First-principles data

Q: What does DFT-r2SCAN give for FeIr3 [Pm-3m]?
A: The average volume per atom is 14 Å³/atom.

Task: estimate the r2SCAN+U result for triclinic Co₂As₂O₅ [P1̄, No. 2].
Answer: average volume per atom 13 Å³/atom

Task: estimate the r2SCAN+rVV10 result for GaS2 [P-1].
Answer: average volume per atom 22 Å³/atom

Task: estimate the DFT-r2SCAN result for Al7Ta16SbO48 [Fmmm].
Answer: average volume per atom 11 Å³/atom

Q: What does DFT-r2SCAN give for Zr6FeAl2 [P-62m]?
A: The average volume per atom is 20 Å³/atom.
In the lab, it shows a volume of 20.29 Å³/atom (diffraction).

Task: estimate the r2SCAN+rVV10 result for orthorhombic InS.
Answer: average volume per atom 24 Å³/atom
Experimentally, it has a volume of 23.29 Å³/atom (diffraction).

Task: estimate the r2SCAN+rVV10 result for monoclinic InCrCl₆ [C2, No. 5].
Answer: average volume per atom 24 Å³/atom

Task: estimate the DFT-r2SCAN result for hexagonal TiNiGa [P6̄2m, No. 189].
Answer: average volume per atom 14 Å³/atom
Measurements on it find a volume of 14.08 Å³/atom (diffraction).